crystal & space group & system & observed & theory & remark & average volume per atom [Å³/atom] \\
\hline
Ga5AlN6 & P31m & - & - & DFT (PBEsol) & - & 11.2 \\
Cs2NaAlBrF5 & I4mm & - & - & r2SCAN meta-GGA & - & 20.5 \\
ScInAl2N4 & P2/m & at 2 GPa & - & MS2 & - & 10.0 \\
Ta6C5 & C2/m & - & - & HSE06 hybrid DFT & - & 11.9 \\
SnSi2Ge4C & Pm & - & - & GFN1-xTB (tight binding) & - & 21.2 \\
Bi2S3 & R-3c & +0.8% uniaxial strain along [0001] & unstrained Bi2S3 (Pnma): volume 24.91 Å³/atom (diffraction) & DFT (PBEsol) & - & 27.2 \\
ordered BeHg0.5Zn0.5Te2 & Pmm2 & - & - & N12 & - & 26.5 \\
ZnBiCl & Cmcm & - & - & DFT-LDA & - & 26.7 \\
β-strontium cyanamide & - & - & volume 17.12 Å³/atom (293 K, diffraction) & DFT (PBEsol) & - & 16.9 \\
CsLaSeTe & R3m & - & - & PET-OMat-S (machine-learned potential) & - & 40.3 \\
ordered In0.2Al0.8P0.2As0.8 & R3m & +2% equibiaxial strain in (0001) & - & PET-OMat-S+D3(BJ) (machine-learned potential) & - & 24.0 \\
ordered Cd0.25Zn0.75Se & P-4m2 & -1.5% equibiaxial strain in (110) & - & DFT (PBEsol) & - & 23.4 \\
AlCo4Nb & F-43m & - & - & vdW-DF & - & 12.7 \\
palladium (Pd) & - & - & volume 14.71 Å³/atom (diffraction) & GFN1-xTB (tight binding) & - & 15.8 \\
platinum(IV) oxide (PtO2) & P6_3mc & +1% equibiaxial strain in (0001) & - & r²SCAN+D3(BJ) & - & 11.8 \\
AuAg2Na3F6 & C2/m & +1.6% equibiaxial strain in (001) & - & rev-vdW-DF2 & - & 16.0 \\
InPt5 & P-62m & - & - & OFR2 & - & 15.8 \\
LaSi2TaO8 & I-4m2 & - & - & SG4 & - & 11.7 \\
NiPdP & P-62m & - & - & MACE-MPA-0 (machine-learned potential) & - & 12.7 \\
Pt4Ti3 & I4/mmm & - & - & r2SCAN meta-GGA & - & 15.9 \\
BaPtInSn2 & Imm2 & - & - & HSE06 hybrid DFT & - & 27.0 \\
HfMnBr6 & R-3 & - & - & DFT (PBEsol) & - & 27.6 \\
GaZn3ScSe6 & R3m & - & - & DFT-LDA & - & 22.4 \\
CuGdOSe & P4/nmm & uniaxially strained by +2.25% along [100] & - & HSE06 hybrid DFT & - & 17.1 \\
Bi2SnCd & I-42d & - & - & DFT-LDA & - & 36.0 \\
NaY2AgSe4 & P2/m & at 3 GPa & - & r2SCAN meta-GGA & - & 23.5 \\
TlCdRhCl6 & P312 & +1% biaxial strain in the (10-10) plane & - & PET-OMAD-S (machine-learned potential) & - & 27.7 \\
FeCe3N & Pm-3m & - & - & r2SCAN meta-GGA & not the ground state; doubtful & 23.2 \\
ordered Ge0.2Si0.8C & Cm & - & - & PET-OMat-S (machine-learned potential) & - & 11.4 \\
Ga4AuAg & P4/mmm & - & - & PET-OMAD-S (machine-learned potential) & - & 18.8 \\
MnNb5 & P4/mmm & - & - & DFT (PBEsol) & - & 16.3 \\
ordered CaCuAs0.5Sb0.5 & Amm2 & - & - & HSEsol & - & 21.2 \\